Computed values

| compound | space group | functional | result | expt. |
|---|---|---|---|---|
| tetragonal La₅GaSn₂ (211) | I4/mcm, No. 140 | r2SCAN | work function 2.5 eV | - |
| monoclinic Ti₃VMo | P2₁/m, No. 11 | r2SCAN | ρ 5.96 g/cm3; E_hull (compound itself excluded from the hull) 8 meV per atom; cohesive energy 4.92 eV per atom; DOS at the Fermi level 0.97 per eV per atom | - |
| orthorhombic HfZnAl (103) | Imma, No. 74 | PBEsol | work function 4.1 eV | - |
| orthorhombic K₂RuONCl₅ (potassium pentachloronitrosylruthenate) | Pnma, No. 62 | r2SCAN+rVV10 | bulk modulus B0 20 GPa | - |
| orthorhombic PuRhBi | Pnma, No. 62 | r2SCAN+rVV10 | largest local moment 4.83 μ_B; magnetic polarization J 0.00 T; abs((N_↑ − N_↓)/(N_↑ + N_↓)) at EF 0.00 %; lowest energy among non-FM spin configurations, referenced to FM -56 meV per magnetic atom | - |
| perovskite YRuO₃ | - | r2SCAN | computed minimum vertical gap between the valence and conduction bands 0.35 eV | band gap = 0.07 eV (temperature dependence of resistivity) |
| monoclinic Cr₄Sn₃Sb(PO₄)₈ | Cm, No. 8 | r2SCAN+U | ρ 4.09 g/cm3; E_hull (compound itself excluded from the hull) 99 meV per atom; DOS at the Fermi level 0.18 per eV per atom | - |
| orthorhombic MgB₄ (magnesium tetraboride) | Pnma, No. 62 | r2SCAN+rVV10 | E_form -0.2 eV per atom | formation enthalpy = -73.67 kJ/mol, or -0.1527 eV/atom (calorimetry) |
| tetragonal NiCu₈ | I4/mmm, No. 139 | r2SCAN | shear modulus of elasticity 63 GPa; tensile modulus 168 GPa | - |
| tetragonal Ti₄NbIn₃ (114) | I4/mmm, No. 139 | r2SCAN | work function 4.5 eV | - |
| monoclinic BaCuSe₂ | P2₁/c, No. 14 | r2SCAN+rVV10 | magnetic moment 0.0 μB/atom | - |
| tetragonal ThPt₂Zn₄ | P4₂/mnm, No. 136 | r2SCAN | bulk modulus B0 129 GPa | - |